Calculations on orthorhombic SrZn<sub>2</sub>Al<sub>5</sub>(010) (Immm, no. 71) (thickness t = 18.3 Å) with WC yield a computed electronic band gap of 0.0 eV.
With HISS, we obtain for the (100) surface of WRh3 (Pmmn) (8.6 Å film) a computed electronic band gap of 0.0 eV.
With HSE06 hybrid DFT, we obtain for hexagonal V<sub>2</sub>SiN<sub>2</sub>S<sub>2</sub> (P-6m2, no. 187) a computed electronic band gap of 0.0 eV.
Calculations on wurtzite CdO(10-10) (thickness t = 12.6 Å) with HISS yield a computed electronic band gap of 1.9 eV. In the lab, bulk CdO (Fm-3m) shows an optical gap of 2.1 eV (mostly optical values, may exceed electronic gap).
Calculations on tetragonal BaAg<sub>2</sub>Bi<sub>2</sub>(100) (P4/nmm, no. 129) (thickness t = 9.9 Å) with HSE06 hybrid DFT yield a computed electronic band gap of 0.0 eV.
With RS-DDH, we obtain for monoclinic Cs<sub>2</sub>AlGaH<sub>4</sub> (Pm, no. 6) a computed electronic band gap of 1.7 eV.
Calculations on orthorhombic Rh<sub>2</sub>B (Pnma, no. 62) with r2SCAN+D3(BJ) yield a computed electronic band gap of 0.0 eV.
With r2SCAN meta-GGA, we obtain for orthorhombic Ta<sub>5</sub>Sn(010) (Cmmm, no. 65) (thickness t = 20.5 Å) a computed electronic band gap of 0.0 eV.
Calculations on monoclinic Zr<sub>4</sub>I<sub>8</sub>Br<sub>3</sub>Cl (Cm, no. 8) with HSE06+D3 yield a computed electronic band gap of 1.0 eV.
With HSE06 hybrid DFT, we obtain for the (110) surface of NbPt2 (Immm) (11.4 Å film) a computed electronic band gap of 0.0 eV.
With HISS, we obtain for trigonal SrPtTeO<sub>6</sub>(11-20) (P312, no. 149) (thickness t = 7.9 Å) a computed electronic band gap of 2.9 eV.
With HSE06 hybrid DFT, we obtain for tetragonal SrScPt<sub>2</sub>Zn (I-4m2, no. 119) a computed electronic band gap of 0.0 eV.
With HSE06 hybrid DFT, we obtain for monoclinic Ba<sub>2</sub>Bi<sub>2</sub>O<sub>2</sub>Te<sub>3</sub>(010) (C2/m, no. 12) (thickness t = 4.3 Å) a computed electronic band gap of 2.5 eV.
With HSE06 hybrid DFT, we obtain for hexagonal Zr<sub>6</sub>PdSe<sub>2</sub>(10-10) (P-62m, no. 189) (thickness t = 12.9 Å) a computed electronic band gap of 0.0 eV.
With HSE06+D3(BJ), we obtain for WSSe (Pnma) a computed electronic band gap of 1.5 eV. When WSSe (P3m1) is measured, the optical gap is 1.9 eV (film, 1 layer, 0 K, photoluminescence).
Calculations on tetragonal CsCuF<sub>3</sub>(101) (P4/mbm, no. 127) (thickness t = 11.7 Å) with r2SCAN meta-GGA (remark: doubtful) yield a computed electronic band gap of 1.0 eV.
With DFT-LDA, we obtain for Ca4Mg (P-421c) a computed electronic band gap of 0.0 eV.
Calculations on orthorhombic LaFeSi<sub>2</sub> (Cmcm, no. 63) with HSE06 hybrid DFT yield a computed electronic band gap of 0.0 eV.
Calculations on orthorhombic YRu<sub>2</sub>CP(100) (Cmcm, no. 63) (thickness t = 7.5 Å) with HSE03 yield a computed electronic band gap of 0.0 eV.
Calculations on trigonal Rh<sub>2</sub>NiZn<sub>3</sub>(10-10) (P-3m1, no. 164) (thickness t = 7.2 Å) with HSE06 hybrid DFT yield a computed electronic band gap of 0.0 eV.
Calculations on monoclinic Zr<sub>2</sub>TiS<sub>4</sub>Se<sub>2</sub> (Cm, no. 8) with r2SCAN-L yield a computed electronic band gap of 0.5 eV.
With HSE06 hybrid DFT, we obtain for orthorhombic Na<sub>2</sub>LiBiO<sub>4</sub> (Fmmm, no. 69) a computed electronic band gap of 2.4 eV.
With HISS, we obtain for rhombohedral Cd<sub>3</sub>Zn<sub>2</sub>Se<sub>2</sub>Te<sub>3</sub> (R3m, no. 160) a computed electronic band gap of 1.5 eV.
With HSE06 hybrid DFT, we obtain for monoclinic IrSiTe(001) (P2<sub>1</sub>/c, no. 14) (thickness t = 8.7 Å) a computed electronic band gap of 0.0 eV.